Calculated properties

* Tl4SeCl2 (I-42d): r2SCAN+rVV10 density 7.64 g/cm³, energy above competing phases 34 meV/atom, cohesive energy 2.95 eV/atom
* CaO4SiSr (P21/c): an estimate of Ce³⁺'s light (PBEsol ΔSCF and a learned potential's force constants) estimated Stokes shift of Ce³⁺ 0.35 eV, estimated width of each of Ce³⁺'s two emission bands at 300 K 235 meV